First-principles data

We ran vdW-DF-cx on Co3PtN in Pm-3m and found that its magnetic moment per atom is 1.00 μ_B/atom.

When Mg1 Pd6 Sc1 in P4/mmm is calculated with GGA-PBEsol, the bulk resistivity at room temperature is 14.5 μΩ·cm.

We ran PET-OMat-S (machine-learned potential) on Be2 P2 Sr1 in P3̄m1 and found that its G_VRH is 54.76 GPa, its VRH-averaged elastic modulus E is 131.2 GPa, its elastic constant C11 is 152.3 GPa, its elastic constant C12 is 23.47 GPa, its elastic constant C13 is 36.42 GPa and its elastic constant C33 is 154.9 GPa.

We ran vdW-DF3-opt1 on Al1 Re1 Sn1 in P4/nmm (remark: doubtful: it includes the strain energy of another functional's geometry) and found that its heat of formation is 0.03 eV/atom.

We ran r²SCAN on Cd2Mg2SeTe3 in P3m1 and found that its heat of formation is -0.88 eV/atom.

We ran GGA-PBEsol on MnOsAl in P4/nmm (+2% uniaxial strain along [100], other dimensions held) (remark: without LO-TO splitting) and found that its ω_max(Γ) is 372 cm^-1.

When moganite (SiO₂) in C2/c is calculated with SCAN+rVV10, the average volume per atom is 12.2 Å³/atom. In the lab, it shows a volume of 12.67 Å³/atom (298 K, diffraction).

When rock-salt MgTe is calculated with AFQMC, the cohesive energy E_c is 2.989 eV/atom. As measured, MgTe (phase not stated) has a cohesive energy of 2.86 eV per atom (heats of formation).

When Te in R3̄ is calculated with GGA-PBEsol, the Debye temperature from elastic wave velocities is 167.9 K. Experimentally, Te (P3121) has a Debye temperature of 153 K (low-temperature value).

When Ag1 Br3 Mg1 in R3̄ (using the MgAgCl₃ cell parameters) is calculated with HSE, the theoretical band gap is 4.04 eV.

We ran SevenNet-0 (machine-learned potential) on In1 K2 Lu1 O4 in P2/m and found that its softest optical mode frequency at q = 0 (negative if unstable) is 94.95 cm^-1.

We ran optB88-vdW on Pb3 S1 Se3 Sn1 in Pmm2 (remark: doubtful: it includes the strain energy of another functional's geometry) and found that its heat of formation is -0.58 eV/atom.

We ran PBEsol+SOC on N2 Se1 Th2 in P3̄m1 and found that its theoretical smallest direct gap is 1.465 eV.

We ran PET-OMat-S (machine-learned potential) on BeO in F-43m (+3% biaxial strain in the (001) plane, other dimensions held) and found that its energy relative to the unstrained structure is 17.90 meV atom⁻¹ and its mean in-plane stress (negative in compression) is 12.83 GPa.

We ran r²SCAN on Ba1 Mg4 Si1 Sn2 in P4/mmm and found that its density of electronic states g(E) within roughly 0.2 eV on either side of the Fermi level is 0.155 states/eV per atom.

When O3 Sr1 in Aea2 (+3% shear, axes [100] and [010]) is calculated with MACE-MPA-0 (machine-learned potential) (remark: doubtful: it relaxed to a cell whose proportions differ from the given one's by over 8%), the energy relative to the unstrained structure is 1.175 meV atom⁻¹ and the shear component of the stress tensor is 0.844 GPa.